Simulation summary

| Compound | Space group | Case | Method | Remark | Result | experiment |
|---|---|---|---|---|---|---|
| TaPt2S3TeSe2 | Cm, no. 8 | - | HSE06+D3(BJ) | - | V/N 19.8 A^3/atom | - |
| La3RuZn2 | P4/mmm, no. 123 | (001)-plane biaxial strain: -0.8% | r²SCAN | - | (001) out-of-plane strain 1.019 % | - |
| InGa4AlP6 | P3m1, no. 156 | - | PBEsol | - | lowest q = 0 optical phonon frequency ν_opt (minus sign if imaginary) 43.16 cm^-1 | - |
| MgYAuAg | F-43m, no. 216 | - | LDA | without LO-TO splitting | highest Γ-point phonon frequency 219 cm^-1 | - |
| Re2MoS3Se2Te | Cm | - | rVV10 | - | V/N 21.0 A^3/atom | - |
| PtRh2Cu | Cmmm, no. 65 | - | PBEsol | - | S-wave velocity of the polycrystalline material 2.731 km s⁻¹; elastic-constant Debye temperature TD 382.3 K | - |
| BeAg2GeTe3Se | P1, no. 1 | - | HSE06 | - | computed min. direct gap 1.351 eV | - |
| KCa2InBr6 | R3, no. 146 | - | r²SCAN | - | static dielectric constant κ 10.0 | - |
| ordered Cs0.5K0.5Se3At | R3, no. 146 | - | r²SCAN | without LO-TO splitting | highest Γ-point phonon frequency 269 cm^-1 | - |
| Ti2CN | Pnnm, no. 58 | - | PBEsol | - | V/N 9.6 A^3/atom | - |
| YHBrI | P6_3mc, no. 186 | [0001] axis strained uniaxially by -1% | rVV10 | without LO-TO splitting | highest Γ-point phonon frequency 976 cm^-1 | - |
| HfO2 | P42/nmc | +3% biaxial strain in the (110) plane, other dimensions held | WC | - | computed energy band gap 4.57 eV | unstrained HfO2 (phase not stated): band gap = 5.8 eV (approximate value) |
| Ga3AlP4 | P-4m2 | - | N12 | - | V/N 19.8 A^3/atom | - |
| MoNi | P2_1/m, no. 11 | - | PBEsol | - | V/N 12.7 A^3/atom | - |
| CaMo2O5 | P2_1/m, no. 11 | (100)-plane biaxial strain: +1.5% | r2SCAN+SOC | - | computed energy band gap 0.00 eV | - |
| CaMgZnAl | F-43m, no. 216 | pressure: 4.5 GPa | PET-MAD-S 1.6 (machine-learned potential) | - | V/N 19.4 A^3/atom | - |
| HfAuIn | F-43m, no. 216 | - | PBEsol | doubtful | static dielectric constant κ 24.6 | - |
| YAuP | P-6m2, no. 187 | - | PBEsol | - | K0 115 GPa | - |
| Sr2SSe | P4/mmm | -2.25% biaxial strain in the (110) plane | PET-OMat-S+D3(BJ) (machine-learned potential) | - | V/N 27.4 A^3/atom | - |
| Ta3Au2 | I4/mmm | - | r2SCAN+SOC | - | V/N 17.5 A^3/atom | - |
| CuHg2GaSe4 | I-4 | - | r²SCAN | - | V/N 25.4 A^3/atom | - |
| ordered Mg0.5Hg0.5PbTe2 | P2/m, no. 10 | - | PBEsol | without LO-TO splitting | highest Γ-point phonon frequency 180 cm^-1 | - |
| Nb3Mn2Fe | P4/mmm, no. 123 | - | r²SCAN | - | K0 213 GPa | - |
| C11b Cr2Al | I4/mmm, no. 139 | - | PBEsol | - | V/N 12.2 A^3/atom | - |
| ScAuCu | P4/mmm, no. 123 | - | r2SCAN+SOC | - | computed energy band gap 0.00 eV | - |
| KMg4Sb3 | P4/mmm | at 2 GPa | HSE06 | - | lowest q = 0 optical phonon frequency ν_opt (minus sign if imaginary) 59.11 cm^-1 | - |
| ruthenium aluminide (RuAl) | I4_1/amd, no. 141 | - | LDA | doubtful: it includes the strain energy of another functional's geometry | enthalpy of formation -0.30 eV per atom | RuAl (Pm-3m): formation enthalpy = -124 kJ/mol, or -0.643 eV per atom (give or take 0.017, by direct synthesis calorimetry) |
| V2GaC | P6_3/mmc, no. 194 | (0001)-plane biaxial strain: +3% | r²SCAN | - | V/N 12.2 A^3/atom | - |
| Ge3Se4O2 | P1 | -1.2% biaxial strain in the (010) plane | GW (G₀W₀@r2SCAN) | - | computed energy band gap 2.65 eV | - |
| ZrCdGa2 | P4/mmm, no. 123 | - | SevenNet-l3i5 (machine-learned potential) | - | enthalpy of formation -0.42 eV per atom | - |
| Mn3Ni2 | P4/mmm, no. 123 | - | r²SCAN | doubtful | V/N 12.9 A^3/atom | - |
| NbSi3C3Sn | Pm, no. 6 | - | HSE06 | - | density of states within about 0.2 eV of the Fermi energy 0.241 states/eV per atom | - |